Simulation summary

| formula | symmetry | case | method | remark | result | observed |
|---|---|---|---|---|---|---|
| tetragonal CoCu6Al | P4/mmm | - | DFT-PBEsol | - | volume per atom 11.5 A^3/atom | - |
| trigonal TiMnCrO6 | P312 | - | DFT-r2SCAN | not the ground state | a-axis length 4.810 Å; unit cell dimension c 4.309 Å; ρ 4.823 g/cm³; mean NN distance 1.899 Å | - |
| tetragonal ordered TiMnIrGa0.5Al0.5 | P-4m2 | - | DFT-r2SCAN | doubtful | volume per atom 14.4 A^3/atom | - |
| tetragonal HfWN | P4/nmm | - | DFT-r2SCAN | - | ΔEf -1.21 eV atom⁻¹ | - |
| LaRhSi2 | Cmcm | +2% uniaxial strain along [010] | DFT-PBEsol | - | calculated bandgap 0.00 eV | unstrained LaRhSi2 (oC16 (CeNiSi2 type), Cmcm): band gap = 0 eV (a metal, no gap) |
| trigonal SrRu2Se6 | P-31m | - | DFT-r2SCAN | - | density of states within about 0.2 eV of the Fermi energy 0.323 states/eV per atom | - |
| PTeSe3 | P21/m | at 6 GPa | OFR2 | - | volume per atom 21.0 A^3/atom | - |
| tetragonal Pt3PdNi4 | P4mm | - | PBEsol+DMFT | - | calculated bandgap 0.00 eV | - |
| Cd2SSe | Fddd | - | DFT-r2SCAN | - | volume per atom 21.7 A^3/atom | - |
| rhombohedral MoS2 (moly disulfide) | R-3m | with the lattice vectors of NbS2 | HSE06+D3(BJ) | - | density of states within about 0.2 eV of the Fermi energy 0.291 states/eV per atom; average Fermi velocity 4.584 10⁵ m/s; Hill-averaged shear modulus GH 38.47 GPa; E_VRH 85.36 GPa; elastic tensor component C11 155.6 GPa; elastic tensor component C12 -11.00 GPa | unstrained MoS2 (phase not stated): Young's modulus = 270 GPa (2D material) |
| Hf3TiC2O2 | P-3m1 | - | SevenNet-l3i5 (machine-learned potential) | - | minimum optical phonon frequency ω_min at the Γ point (imaginary modes negative) 19.66 cm-1 | - |
| VPO5 | P42/mbc | -1% uniaxial strain along [001] | PET-MAD-S 1.6 (machine-learned potential) | - | volume per atom 13.0 A^3/atom | unstrained VPO5 (Pnma): volume = 11.87 Å³/atom (diffraction) |
| TaSn | I4/mmm | - | DFT-PBEsol | - | volume per atom 22.1 A^3/atom | - |
| NaCl-type mercury(II) telluride | - | pressure: 1 GPa | WC | - | volume per atom 26.8 A^3/atom | HgTe (F-43m) at ambient pressure: volume = 34.01 Å³/atom (diffraction) |
| Ba3Bi2As4 | C2/c | - | LC-ωPBE | - | calculated bandgap 5.36 eV | - |
| Bi2S3 | P31c | +0.8% biaxial strain in the (0001) plane | DFT-HSE06 | - | volume per atom 27.2 A^3/atom | unstrained Bi2S3 (Pnma): volume = 24.91 Å³/atom (diffraction) |
| orthorhombic GeH3Br | Cmc2_1 | - | MACE-MPA-0+D3(BJ) (machine-learned potential) | doubtful: it relaxed to a cell whose proportions differ from the given one's by over 8% | volume per atom 18.8 A^3/atom | - |
| monoclinic GaNCl | C2/m | - | r2SCAN+rVV10 | doubtful | CBM effective mass 0.62 m_e | - |
| trigonal Sc6C | P-31m | - | DFT (LDA) | - | ΔEf -0.15 eV atom⁻¹ | - |
| rhombohedral TiGaBr6 | R-3 | - | DFT (LDA) | - | elastic tensor component C33 74.75 GPa; elastic tensor component C44 27.91 GPa; Hill-averaged Poisson ratio 0.232; polycrystalline P-wave velocity 3.689 km/s; isotropic aggregate VS 2.178 km/s; Debye temperature from elastic constants 246.6 K | - |
| orthorhombic Ba2AgPd3Zn4 | C222 | - | DFT-HSE06 | - | calculated bandgap 0.00 eV | - |
| Cs5AuO2Te | P4/mmm | +1.5% uniaxial strain along [001] | DFT-HSE06 | - | spectral reflectance at 589 nm 10.57 %; refractive index n (λ = 589 nm) 1.964; extinction coefficient k at 589 nm 0.000; refractive index n (λ = 193 nm) 1.485; extinction coefficient k at 193 nm 0.572 | - |
| SrIr3In2 | P6/mmm | - | SevenNet-0 (machine-learned potential) | - | elastic tensor component C44 26.67 GPa; Hill-averaged Poisson ratio 0.377; polycrystalline P-wave velocity 3.675 km/s; isotropic aggregate VS 1.631 km/s; Debye temperature from elastic constants 199.2 K | - |
| monoclinic Mg2SnZnO4 | P2/m | pressure: 8 GPa | SCAN | - | calculated bandgap 0.54 eV | - |
| tetragonal Ag7Ni2 | I4/mmm | - | PET-OMat-S (machine-learned potential) | - | elastic tensor component C44 50.64 GPa; Hill-averaged Poisson ratio 0.376; polycrystalline P-wave velocity 3.739 km/s; isotropic aggregate VS 1.666 km/s; Debye temperature from elastic constants 221.6 K | - |
| face-centered cubic platinum | - | - | DFT-r2SCAN | - | elastic tensor component C44 54.92 GPa; Hill-averaged Poisson ratio 0.414; polycrystalline P-wave velocity 4.001 km/s; isotropic aggregate VS 1.534 km/s; Debye temperature from elastic constants 208.7 K | C44 = 76.5 GPa (single crystal, 300 K), Poisson's ratio = 0.39 (298 K, annealed), longitudinal speed of sound = 3.96 km/s (298 K), transverse speed of sound = 1.76 km/s, Debye temperature = 235 K (from the heat capacity) |
| orthorhombic Zr2TiV6Mn3 | Immm | +0.5% [001] uniaxial strain | DFT-r2SCAN | - | d_max from V to its first coordination shell 3.173 Å; mean transverse strain ε_trans -0.150 % | - |
| Pd4Ge | P-1 | - | DFT-PBEsol | - | ΔEf -0.37 eV atom⁻¹ | - |
| CuMn2InS4 | I-42m | on the lattice of CuMn2InSe4 | DFT-PBEsol | - | magnetic moment per atom 0.00 μB per atom | - |
| TaNb2WC4 | R-3m | R-3m order with 20% unlike pairs | DFT-HSE06 | doubtful: it includes the strain energy of another functional's geometry | relative energy taking the R3m atomic ordering with 20% unlike-species pairs as zero -1.588 meV per atom | - |
| vacancy-ordered double perovskite cesium hexabromoplatinate(IV) | Fm-3m | - | PBEsol+U | - | volume per atom 33.2 A^3/atom | - |
| rhombohedral Sc4C3P | R-3m | - | WC | - | density of states within about 0.2 eV of the Fermi energy 0.587 states/eV per atom | - |